Simulation summary

| compound | symmetry | system | theory | remark | result | observed |
|---|---|---|---|---|---|---|
| Co₃Ag | No. 187 | cell parameters taken from Co₃Pd | DFT (LDA) | - | density of states within about 0.2 eV of the Fermi energy 0.911 states/eV per atom; ⟨vF⟩ 2.978 10⁵ m/s; spin polarization near the Fermi level -55.29 %; maximum site-projected spin moment 1.503 Bohr magnetons | - |
| ZnPtF₆ | No. 148 | -1% [11-20] uniaxial strain | WC | - | volume 12.2 Å³/atom | unstrained ZnPtF6 (R-3): volume = 12.37 Å³/atom (diffraction) |
| Cr2NbN3 | Immm | - | DFT (LDA) | - | theoretical bandgap 0.00 eV | - |
| ZnSiN₂ | No. 160 | at a pressure of 6 GPa | PBE+D3(BJ) | without LO-TO splitting | highest Γ-point phonon frequency 1034 cm^-1 | - |